Simulation summary

formula & space group & case & functional & remark & result & experimental value \\
\hline
orthorhombic ScAl$_3$N$_4$ & Amm2 & at p = 20 GPa & MN15-L & - & calculated energy band gap 3.29 eV & - \\
tetragonal CGe$_3$ & P$\bar{4}$m2 & - & WC & - & calculated energy band gap 0.00 eV & - \\
L11 PdAg & R$\bar{3}$m & - & SevenNet-0 (machine-learned potential) & - & ω$_{max}$(Γ) of the simulation cell 167.0 1/cm & - \\
hexagonal CoB & P6$_3$/mmc & at the lattice parameters of PtB & DFT (PBEsol) & - & magnetic moment 0.00 Bohr magnetons per atom & - \\
thortveitite-type Sc$_2$Ge$_2$O$_7$ & - & - & DFT (PBEsol) & without LO-TO splitting & highest-frequency Γ mode without LO–TO splitting 993 1/cm & - \\
cubic BaF$_2$ & Fm$\bar{3}$m & - & DFT (PBEsol) & - & mean atomic volume 19.2 A^3/atom & volume = 19.86 Å³/atom (diffraction) \\
orthorhombic HfZr$_3$O$_8$ & C222 & - & r2SCAN+D3(BJ)-ATM & - & electron band mass 0.65 m₀ & - \\
BaSrMgB2S6 & Cm & +1% biaxial strain in the (100) plane & DFT (r2SCAN) & - & longest B–neighbour distance in the first coordination sphere 1.834 angstrom; strain along the (100) plane normal -0.647 % & - \\
cubic SrGeF$_6$ & Fm$\bar{3}$m & - & HISS & - & calculated direct gap E$_g$,dir 9.985 eV & - \\
NiAl3 & C2/m & +2% uniaxial strain along [100], other dimensions held & DFT (PBEsol) & - & lowest Γ-point phonon frequency excluding acoustic modes (imaginary reported as negative) 83.24 1/cm & - \\
tetragonal LaHgSbO & P4/nmm & at the lattice parameters of LaHgAsO & hybrid DFT (HSE06) & - & density of states within about 0.2 eV of the Fermi energy 0.019 states/eV per atom & - \\
LiAg2Ge & Fm-3m & - & AM05 & - & density of states within about 0.2 eV of the Fermi energy 0.242 states/eV per atom; avg. Fermi velocity v$_F$ 10.48 10⁵ m/s & - \\
orthorhombic GaAlSb$_2$ & Pmm2 & - & vdW-DF-cx & doubtful: it includes the strain energy of another functional's geometry & enthalpy of formation -0.11 eV/atom & - \\
orthorhombic PdAuAgIn & Pmmm & at the lattice parameters of PdAuCuIn & hybrid DFT (HSE06) & - & calculated energy band gap 0.00 eV & - \\
MoOBr4 & P1 & - & r2SCAN+D3(BJ) & - & ω$_{max}$(Γ) of the simulation cell 965.7 1/cm & - \\
monoclinic Cs$_2$AcLaSe$_3$S & Pm & - & DFT (r2SCAN) & - & mean atomic volume 36.9 A^3/atom & - \\